formula, space group, case, measured, functional, remark, result
AlTaO4 (aluminum tantalate), "P2/c, No. 13", "(001) surface, 7.4 Å film", -, GGA-PBE, -, VBM depth below vacuum 6.60 eV
β-Sn3N4, P63/m, "(0001) surface, 5.2 Å film", -, GGA-PBEsol, -, average nearest-neighbour interatomic distance 2.007 Å; slab thickness between the outermost nuclei 4.777 Å; shortest interatomic distance 1.935 Å
AuZn, "P6_3/mmc, No. 194", "(10-10) surface, 10.2 Å film", -, RPBE, doubtful: it includes the strain energy of another functional's geometry, E_surf 0.39 J/m²
TiGeSi, "F222, No. 22", -, -, GGA-PBE, -, length of lattice vector a 4.933 Å; lattice parameter b 8.466 Å; lattice parameter c 8.704 Å
ZrMoN2, "P-6m2, No. 187", "(11-20) surface, 9.0 Å film", -, GGA-PBE, -, average DOS within approximately ±0.2 eV of the Fermi level 0.668 states/eV per atom
GaAl3N4, P3m1, "neutral Ga interstitial, under +3% of biaxial strain in the (0001) plane, 32-atom cell", -, GGA-PBEsol, -, maximum host-atom displacement 0.860 Å
FeSi-type ruthenium monosilicide, -, "Re on the Ru site, 25% Re", undoped RuSi (P213): band gap = 0.26 eV (electrical transport), MS2, -, calculated largest energy gap near the Fermi level 0.239 eV; calculated highest occupied to lowest unoccupied eigenvalue gap 0.000 eV
CuInSe2 (copper indium diselenide), "R3m, No. 160", -, -, PET-MAD-S 1.6 (machine-learned potential), -, wavenumber of the lowest-lying optical phonon at the Brillouin zone centre (negative if imaginary) 34.10 cm⁻¹
VCoCu, "Imm2, No. 44", "(010) surface, 7.0 Å film", -, r²SCAN+rVV10, -, E_surf 3.34 J/m²
ordered Si0.5Ge0.375Sn0.125, "P3m1, No. 156", "neutral vacancy on the Si sublattice (next to 1 Ge and 3 Sn), 32-atom cell", -, vdW-DF-cx, -, average DOS within approximately ±0.4 eV of the Fermi level 0.170 states/eV per atom
H4FeO2Cl2, "C2/m, No. 12", -, -, HSE03, -, calculated highest occupied to lowest unoccupied eigenvalue gap 3.623 eV; largest atomic spin magnetic moment 3.689 Bohr magnetons
ordered Sn0.25Ge0.25Si0.5O2, "P1, No. 1", -, -, GGA-PBE, -, formation energy per atom -2.13 eV/atom
FeCoP, "Pnma, No. 62", "(001) surface, 9.7 Å film", -, GGA-PBEsol, -, E_surf 2.42 J/m²
rock-salt SnSe, Fm-3m, "(001) surface, 9.0 Å film", "bulk SnSe (B29, Pnma): band gap = 0.88 eV", LDA, -, calculated electronic band gap 0.26 eV
Y2AlSnGe2, "C2/m, No. 12", "(100) surface, 5.2 Å film", -, GGA-PBE, -, E_vac − EF 3.13 eV
AlAs (aluminum arsenide), -, "(110) surface, 6.1 Å film", "AlAs (zincblende, F-43m): electron affinity = 3.5 eV (298 K)", HSE06@PBE, -, electron affinity (EA) 4.82 eV